DFT results

Calculations on TiV2O5 (#9) with r2SCAN+U yield a formation energy of -2.82 eV per atom.
With r²SCAN, we obtain for YFe2Ge2 (#139) a net magnetic moment of 1.06 μB per atom.
With r²SCAN, we obtain for silver antimony sulfide (#62) a density of 5.37 g/cm³, an energy above competing phases of 28 meV/atom and a cohesive energy of 3.07 eV/atom. Measurements on AgSbS2 (miargyrite, C2/c) find a density of 5.26 g/cm³.
With r²SCAN, we obtain for Ti6MnGe (#115) a volume of 16.1 Å³ per atom.
With r2SCAN with spin-orbit coupling in second variation, we obtain for FeCoIrPt (#123) an orbital moment of the most magnetic atom in r2SCAN of 0.067 μB.
Calculations on Cu3O4 (P21) with r2SCAN+U (remark: not an altermagnet) yield a spin polarisation of a current along its best direction of 0.00 %, a largest altermagnetic splitting of 0.00 eV and a mean altermagnetic splitting of 0.000 eV.
With r²SCAN, we obtain for Ba3HfSe5 (P4/mbm) a volume of 32.7 Å³ per atom.
With r2SCAN+U, we obtain for Na2CuSiO4 (#84) a bulk modulus of 96 GPa.
With PBEsol, we obtain for tetrairon nitride (#149) a volume of 9.8 Å³ per atom. In the lab, Fe4N (P-43m) shows a volume of 10.89 Å³/atom (diffraction).
Calculations on BaInBi(11-22) (#156) with r2SCAN+rVV10 yield a surface energy of 0.51 J/m².
With r²SCAN, we obtain for MgAl2(AsO4)2(OH)2·8H2O (#2) a bulk modulus of 57 GPa.
Calculations on YMgScZrO6 (#146) with r²SCAN yield a bulk modulus of 162 GPa.
With HSE06, we obtain for PbFe2O4 (#82) a calculated least direct gap of 3.87 eV, a density of 5.47 g/cm³ and an energy above competing phases of 73 meV/atom.
With PBEsol+DMFT at 300 K with a fixed double counting, paramagnetic, we obtain for Cr4InGeC2 (#194) (double counting: fixed, bands: pbesol, kelvin: 300) a paramagnet's gap by DMFT of 0.0 eV, a mass enhancement by DMFT of 2.03, an electronic heat capacity coefficient γ by DMFT, per formula unit of 45.4 mJ/(mol K²), a paramagnet's largest lasting local moment along one axis by DMFT of 0.62 μB and a largest instantaneous local moment along one axis by DMFT of 2.19 μB.
Calculations on germanium(11-2) (#4) with r²SCAN yield a surface energy of 0.87 J/m². In experiments on Ge (Fd-3m), the surface energy is 1.06 J/m² ({111} implied).
With DD-r2SCANH, we obtain for MgBO2F (#61) a calculated band gap of 11.54 eV.